Simulation summary

With HSE03, we obtain for cubic PrO$_2$ (at 12 GPa) a largest spin moment on one atom of 1.218 μB. Measurements on PrO2 (Fm-3m) at ambient pressure find an ordered moment of 0.6 μB (for Pr, low temperature, approximate value).

With r2SCAN, we obtain for LiNbSe3 (space group R-3c) (at 16 GPa) a calculated band gap of 0.00 eV.

With MACE-MPA-0 (machine-learned potential), we obtain for YSbO$_4$ (space group Cmmm) (at 7.5 GPa) a volume of 13.2 Å³ per atom.

Calculations on K2TaNbO6 (space group R3m) (-4.5% biaxial strain in the (11-20) plane) with r2SCAN yield a strain normal to the (11-20) plane of 3.362 %.

With GFN1-xTB (tight binding), we obtain for Pb$_3$SnTe$_4$ (space group P4/mmm) an elastic constant C44 of 16.76 GPa, a Poisson's ratio (Hill average) of 0.278, a longitudinal speed of sound in a polycrystal of 4.339 km/s, a transverse speed of sound in a polycrystal of 2.407 km/s and an elastic Debye temperature of 260.1 K.

Calculations on Li$_4$AgBr$_5$ (space group I4/mmm) with PBE yield a formation energy of -1.36 eV per atom.

Calculations on ordered Ga$_{1.5}$Al$_{0.5}$O$_3$ (space group Cm) with PBEsol yield an electron effective mass of 0.27 electron masses.

Calculations on rock-salt LiCl (space group Fm-3m) (+1% biaxial strain in the (001) plane) with PBE+D3(BJ) yield an energy relative to the unstrained cell of 0.343 meV/atom and a mean in-plane stress, positive in tension of 0.761 GPa.

With PBEsol, we obtain for brookite titanium dioxide (space group Pbca) (ε$_{biax}$ = +0.5% in the (001) plane) a volume of 10.7 Å³ per atom. Experiment gives unstrained TiO2 (Pbca) a volume of 10.72 Å³/atom (diffraction).

With PET-MAD-S 1.6 (machine-learned potential), we obtain for Ba2PtAuAs2 (space group P-6m2) (-0.75% biaxial strain in the (11-20) plane) an energy relative to the unstrained cell of 0.907 meV/atom and a mean in-plane stress, positive in tension of -0.756 GPa.

With PBE, we obtain for a sheet of Bi2ScIn3Sb2Te12 (+3% biaxial strain in its plane) (remark: doubtful: the gap is so narrow that the bands may be inverted) a hole mass (harmonic mean over directions) of 0.582 m_e.

Calculations on ordered Cd$_{0.5}$Hg$_{0.5}$Se$_{0.75}$Te$_{0.25}$ (space group Pm) with MACE-MPA-0 (machine-learned potential) yield a volume of 32.2 Å³ per atom.

With PBE+U, we obtain for Mn$_3$OF$_5$ (space group C2/m) a magnetic moment of 1.56 μB per atom.

Calculations on ZnO (space group F-43m) (-4.5% biaxial strain in the (110) plane) with SCAN (remark: without LO-TO splitting) yield a highest zone-center phonon of 438 cm⁻¹. In experiments on ZnO (P63mc), the highest zone-centre phonon is 552 cm⁻¹ (the silent B1 mode, at 10 K, by inelastic neutron scattering, on a single crystal).

Calculations on ordered Sr$_{0.5}$Ca$_{0.5}$ZrO$_3$ (space group I$\bar{4}$2m) with MS2 yield a volume of 13.5 Å³ per atom.

With PBEsol+D3(BJ), we obtain for lutetium fluoride (space group P$\bar{3}$m1) (+4.5% shear, axes [1$\bar{1}$00] and [11$\bar{2}$0]) an energy relative to the unstrained cell of 5.306 meV/atom and a shear stress of 2.882 GPa.

Calculations on In$_2$GaP$_3$ (space group I$\bar{4}$m2) with PBE yield a calculated smallest direct gap of 0.635 eV.

With PBE, we obtain for PdIn2Cu3Sn2 (space group Pm) a density of states within about 0.2 eV of the Fermi level of 0.329 states/eV per atom.

Calculations on ordered Hf$_{0.5}$Ti$_{0.5}$Si (space group Cmmm) with LAK yield a density of states within about 0.2 eV of the Fermi level of 0.503 states/eV per atom.

With PBE, we obtain for IrAgCdSn (space group P21) (-0.8% biaxial strain in the (100) plane) a density of states within about 0.2 eV of the Fermi level of 0.255 states/eV per atom, an energy relative to the unstrained cell of 1.288 meV/atom and a mean in-plane stress, positive in tension of -1.191 GPa.

With PBEsol, we obtain for NaLi$_2$Sc$_3$N$_3$Cl$_3$ (space group Cm) (ε$_{biax}$ = +1.2% in the (010) plane) a longest distance from Li to its first shell of neighbours of 2.274 Å and a strain normal to the (010) plane of -0.478 %.

Calculations on karrooite (MgTi2O5) (space group Cmcm) (+2% biaxial strain in the (001) plane) with PET-MAD-S 1.6 (machine-learned potential) yield an energy relative to the unstrained cell of 9.629 meV/atom and a mean in-plane stress, positive in tension of 6.628 GPa.

With PBE, we obtain for a 2D sheet of gallium selenide (isotropic in-plane strain of +1.2%) a lowest optical phonon at the zone centre (negative if imaginary) of 53.76 cm⁻¹.

Calculations on Sb4Se3Te3 (space group Pmn21) (+0.5% biaxial strain in the (010) plane) with PBE+D3(BJ) yield a hole mass (harmonic mean over directions) of 0.735 m_e, an energy relative to the unstrained cell of 0.312 meV/atom and a mean in-plane stress, positive in tension of 0.368 GPa.